1. HgCd (R-3m), (11-20) surface, 7.1 Å film: SevenNet-0 (machine-learned potential) surface energy γ 0.21 J/m^2
2. AgCo (P-6m2, hexagonal), (11-20) face, 9.3 Å slab: GGA-PBEsol near-Fermi-level density of states (DOS, window half-width ≈ 0.2 eV) 1.198 states/eV per atom, largest local magnetic moment (spin contribution) 1.794 μB
3. CaF2-type nickel disilicide, Bi at the Si position (Bi(Si)), Bi doping level: 25%: GGA-PBE near-Fermi-level density of states (DOS, window half-width ≈ 0.4 eV) 0.418 states/eV per atom
4. Ti2CN (R-3m, rhombohedral): GGA-PBE near-Fermi-level density of states (DOS, window half-width ≈ 0.4 eV) 0.311 states/eV per atom
5. HfBaTe3 (Pnma, orthorhombic), (100) face, 4.0 Å slab: GGA-PBEsol CBM depth below vacuum 4.36 eV
6. WMoPb2O8 (I-4, tetragonal): r²SCAN average electron effective mass 1.32 m₀
7. WMoS2Te2 (P3m1), P substituting for Te (next to 3 Mo), 1 in 8: SevenNet-l3i5+D3(BJ) (machine-learned potential) substitutional energy -0.41 eV
8. Ga6In6AsP2Sb9 (P1, triclinic): r²SCAN crystal density 5.444 g cm⁻³, nearest-neighbor distance averaged over all atoms 2.574 angstrom, lattice parameter a 8.766 angstrom, b-axis lattice constant 9.792 angstrom, unit-cell parameter c 9.793 angstrom, average distance from As to its 4 nearest neighbors 2.622 angstrom
9. Ga2AlN3 (P3m1), (11-20) surface, 7.9 Å film: SevenNet-0+D3(BJ) (machine-learned potential) surface energy γ 2.21 J/m^2
10. TiPtSi2 (Pmn21), (100) surface, 5.4 Å film: GGA-PBE surface energy γ 1.69 J/m^2
11. Cu2SrO3 (Cmmm, orthorhombic), (100) face, 3.9 Å slab: GGA-PBEsol nearest-neighbor distance averaged over all atoms 1.936 angstrom, film thickness (nucleus to nucleus) 2.270 angstrom, smallest interatomic separation 1.829 angstrom
12. diarsenic tritelluride (C2/m, monoclinic), nanosheet, 2-layer slab: optB88-vdW IP 4.80 eV
13. LiAsSe2 (C2/m, monoclinic): GGA-PBEsol volume per atom 20.5 Å^3/atom; vs experiment: LiAsSe2 (Cc): volume 21.74 Å³/atom (100 K, diffraction)
14. yttrium orthotantalate (P2_1/c, monoclinic), (010) face, 4.9 Å slab: HSE06@PBE calculated minimum direct band gap 6.082 eV; vs experiment: bulk YTaO4 (C2/c): optical gap 5.0 eV (single crystal, absorption edge from Tauc plots of polarized transmittance)
15. PtCo2Fe (Pmmm, orthorhombic): GGA-PBEsol near-Fermi-level density of states (DOS, window half-width ≈ 0.4 eV) 1.119 states/eV per atom, spin polarisation in the vicinity of the Fermi level -44.01 %, largest local magnetic moment (spin contribution) 2.654 μB
16. ordered Ge0.5Si0.5O2 (Cmmm, orthorhombic), (100) face, 6.1 Å slab: PBE+D3 surface energy γ 1.25 J/m^2
17. Ge2Sc2SeTe4 (Cm, monoclinic): PET-OMat-S (machine-learned potential) volume per atom 28.6 Å^3/atom
18. ordered Si0.5Ge0.5 (P1, triclinic), neutral H at an interstitial site (H(i)), Si-rich environment, 32 atoms per supercell: LAK (remark: doubtful: it includes the strain energy of another functional's geometry) formation energy E_f 1.82 eV
19. MgZnO2 (P3m1), neutral O vacancy (site 8 of 8), 48-atom cell, from the pure elements: SevenNet-l3i5+D3(BJ) (machine-learned potential) formation energy E_f 4.05 eV
20. wurtzite magnesium monosulfide (P6_3mc, hexagonal), As at the S position (As(S)), As doping level: 6.25%: SCAN net magnetic moment of the simulation cell (spin only) 1 μB, largest local magnetic moment (spin contribution) 0.331 μB
21. NiMnF4 (Cmmm, orthorhombic), neutral interstitial F (F(i)), 24-site supercell, all Δμ = 0 relative to the elemental phases: WC (remark: doubtful: it includes the strain energy of another functional's geometry) formation energy E_f -1.49 eV
22. molybdenum mononitride (P6_3/mmc, hexagonal), Bi at the Mo position (Bi(Mo)) (site 1 of 2), substituted fraction x = 1/16: PET-OMat-S (machine-learned potential) substitutional energy 6.38 eV
23. GeSnSi2O8 (P3, trigonal): MACE-MPA-0+D3(BJ) (machine-learned potential) (remark: doubtful: the cell and its end members may not have kept one structure) ΔE_mix vs. P3 GeSi3O8 and P3 GeSn3O8 3.266 meV per atom
24. GaMo2C MAX phase: GGA-PBEsol near-Fermi-level density of states (DOS, window half-width ≈ 0.4 eV) 0.571 states/eV per atom
25. Hg2ZnTe3 (C2), Li substituting for Hg, 1 in 8: r²SCAN substitutional energy -0.83 eV
26. CuAu-ordered Ga2PAs (P-4m2), neutral As vacancy, under +1% of biaxial strain in the (001) plane, 32-atom cell, from the pure elements: GGA-PBE formation energy E_f 3.26 eV
27. CrSi2-type tantalum digermanide, Zn at the Ge position (Zn(Ge)), Zn doping level: 16.7%: LAK near-Fermi-level density of states (DOS, window half-width ≈ 0.4 eV) 0.273 states/eV per atom
28. HAlO2 (Cmc2_1, orthorhombic), neutral O vacancy (V(O)) (4-fold site), biaxial ε_∥ = +0.8% on (010), 32 atoms/cell: HSE06@PBE calculated largest eigenvalue gap in the neighborhood of the Fermi level 4.444 eV, calculated gap between the highest occupied and lowest unoccupied levels 4.444 eV
29. alpha-ThSi2-type lanthanum disilicide, Al at the Si position (Al(Si)), substituted fraction x = 1/20: GGA-PBE near-Fermi-level density of states (DOS, window half-width ≈ 0.4 eV) 0.493 states/eV per atom
30. Al3InGa2Te4S4 (Pm): PET-OMat-S (machine-learned potential) formation enthalpy -0.45 eV atom⁻¹
31. Si5C (Imm2, orthorhombic), (100) face, 5.3 Å slab: GGA-PBE (remark: doubtful: it includes the strain energy of another functional's geometry) surface energy γ 1.39 J/m^2
32. beta-AgLi (Pm-3m, cubic), (110) face, 11.2 Å slab: GGA-PBE surface energy γ 0.60 J/m^2